Calculated properties

revPBE predicts that the (10-10) facet of ZnCo [P6/mmm, hexagonal] (slab thickness = 7.1 Å) has a density of states N(E) averaged over approximately E_F ± 0.2 eV of 0.917 states/eV per atom, a spin polarization near the Fermi level of -66.37 % and a maximum atom-resolved spin moment of 1.492 Bohr magnetons.
SCAN gives a (100) film of TiSi (about 10 Å thick) an electron work function of 2.9 eV.
DFT (PBEsol) predicts that the (11-20) facet of WHfN2 [P-6m2, hexagonal] (slab thickness = 3.7 Å) has a density of states N(E) averaged over approximately E_F ± 0.2 eV of 0.524 states/eV per atom.
DFT-LDA gives a neutral aluminum vacancy defect (Vac_Al) (site 3 of 3) in ordered Ga0.25Al0.75N [P3m1, trigonal] (supercell of 32 atoms) a maximum atom-resolved spin moment of 0.257 Bohr magnetons.
DFT (PBEsol) gives Ba3SiO5 [I4/mcm] a V/N of 16 Å3/atom. Experiment gives Ba3SiO5 (I4/mcm) a volume of 16.62 Å³/atom (diffraction).
PBE0 predicts that Cu substituting for Ag in AgCdVO4 [Pnma] (1 in 4) has a calculated largest spacing between adjacent energy levels near the Fermi level of 3.166 eV and a calculated energy of the lowest unoccupied state relative to the highest occupied state of 3.166 eV.
DFT (PBE) gives Si2GeN4 [Imma, orthorhombic] a max. Γ phonon freq. (computed cell) of 882.0 1/cm and an excess enthalpy over a mechanical mixture of Fd-3m Ge3N4 and Fd-3m Si3N4 of 64.80 meV atom⁻¹.
MACE-MPA-0+D3(BJ) (machine-learned potential) predicts that ordered InSe0.25S0.75 [R3m, rhombohedral] (remark: doubtful: the cell and its end members may not have kept one structure) has an excess enthalpy over a mechanical mixture of R3m InSe and R3m InS of 8.814 meV atom⁻¹.
DFT (PBEsol) predicts that tin on the arsenic site (Sn_As) in CuZrSiAs [P4/nmm, tetragonal] (on 1 of 8 sublattice sites) has an energy of substitution of 1.3 eV.
DFT-LDA gives the (001) facet of orthorhombic NiGe [Pnma, orthorhombic] (slab thickness = 5.8 Å) an electron work function of 4.5 eV.
DFT (PBEsol) gives K4Se5S [Cm] an avg. NN distance (S) of 2.270 angstrom and an avg. NN distance (Se) of 2.352 angstrom.
SevenNet-0 (machine-learned potential) gives ScAlO3 [R3c] a B_0 of 184 GPa. When ScAlO3 (Pnma) is measured, the bulk modulus is 218 GPa (isothermal equation of state from diffraction to 5.2 GPa).